DFT results

According to HSE06, ordered Mg0.2Cd0.8Se (R3m, no. 160) (ε_biax = +2.4% in the (0001) plane) has a theoretical band gap of 1.60 eV.
At the HSE06 level, ZnAlNO (Pca21, no. 29) shows a theoretical band gap of 3.68 eV.
According to HSE06+D3(BJ), AcF2I (P-3m1, no. 164) (-2.4% uniaxial deformation along [1-100], cell otherwise fixed) has a theoretical band gap of 5.21 eV.
According to r²SCAN+rVV10, TaNi2 (Fd-3m, no. 227) has a theoretical band gap of 0.00 eV.
At the RS-DDH level, ThO2 (Fm-3m) shows a theoretical band gap of 6.50 eV. When ThO2 (Fm-3m) is measured, the band gap is 5.4 eV (fluorite (cubic), single crystal, spectroscopic ellipsometry).
According to M08-SO, W4S3Se5 (P3m1) has a theoretical band gap of 2.92 eV.
According to BEEF-vdW, Ni3In (Pm-3m) has a theoretical band gap of 0.00 eV. In the lab, Ni3In (P63/mmc) shows a band gap of 0 eV (a metal, no gap).
According to HSE12s, ZrAl (Pnma) has a theoretical band gap of 0.00 eV. In the lab, ZrAl (Cmcm) shows a band gap of 0 eV (metallic, no gap).
At the LDA level, MgCuIn (F-43m, no. 216) shows a theoretical band gap of 0.00 eV.
At the DSH level, ZnIn3PTe4 (P1) shows a theoretical band gap of 1.75 eV.
At the HSE06 level, AlB3P4 (Cm) (+1.6% biaxial strain in the (010) plane, other dimensions held) shows a theoretical band gap of 1.17 eV.
According to LDA, ZnGa2SiN4 (I-42m, no. 121) (lattice fixed to that of ZnGa2GeN4) has a theoretical band gap of 2.26 eV.
At the PBEsol level, Ru2Pt (P-62m, no. 189) (lattice fixed to that of Ru2Ni) shows a theoretical band gap of 0.00 eV.
According to DD-r²SCANH, TeAsBr (P63mc) (on the lattice of TeAsCl) has a theoretical band gap of 1.31 eV.
At the sX-LDA level, Ba2SiO4 (I4/mmm, no. 139) shows a theoretical band gap of 4.27 eV.
According to HSE06, NiGe (P213) (on the lattice of RhGe) has a theoretical band gap of 0.00 eV.
At the MS-B86bl level, Hf3SSe2Te3 (P3m1, no. 156) shows a theoretical band gap of 0.00 eV.
At the GW (G0W0 from r²SCAN) level, CaNbVO6 (Cm, no. 8) shows a theoretical band gap of 4.46 eV.
At the HISS+SOC level, Ta2HfW3 (Cmmm, no. 65) shows a theoretical band gap of 0.00 eV.
At the r2SCAN level, InGaP2 (Cmmm) shows a theoretical band gap of 1.38 eV. Measurements on Ga0.5In0.5P (alloy, F-43m) find a band gap of 1.9 eV (298 K, direct, random alloy (disordered Ga/In)).
According to HSE06, KHg2AlS4 (I222, no. 23) (at 0.5 GPa) has a theoretical band gap of 2.62 eV.
According to PBEsol, GeTe2 (Fdd2) (-1.5% biaxial strain in the (001) plane) has a theoretical band gap of 0.32 eV. In the lab, GeTe2 (phase not stated) shows an optical gap of 0.84 eV (film, annealed at 60 °C, partly crystallised, Tauc plot).
According to PBE0, Ga5P2AsBi2 (C2, no. 5) has a theoretical band gap of 1.20 eV.
At the HSEsol level, SnPbSi2O8 (Cmmm, no. 65) shows a theoretical band gap of 2.71 eV.
At the HSE12s level, MgNi2Al (P4/mmm) (+2.25% uniaxial strain along [110], other dimensions held) shows a theoretical band gap of 0.00 eV.
At the HSE06 level, Nb11Os (Immm, no. 71) (at 3 GPa) shows a theoretical band gap of 0.00 eV.
At the vdW-DF2 level, NbVW (Imma, no. 74) shows a theoretical band gap of 0.00 eV.
According to HSE06, Mg2RuGa3 (R-3m, no. 166) has a theoretical band gap of 0.00 eV.
At the HSE06 level, Cs2LiInCl6 (Fm-3m) (at 1 GPa) shows a theoretical band gap of 4.40 eV.
According to vdW-DF3-opt1, ordered Mg0.75Cd0.25O (P-43m, no. 215) (lattice fixed to that of Mg3ZnO4) has a theoretical band gap of 2.29 eV.
At the CAM-B3LYP level, HfO2 (Pca21) (+1% uniaxial strain along [100], other dimensions held) shows a theoretical band gap of 9.27 eV. When unstrained HfO2 (phase not stated) is measured, the band gap is 6.0 eV.
At the SCAN level, MgYZn2 (Fm-3m, no. 225) shows a theoretical band gap of 0.00 eV.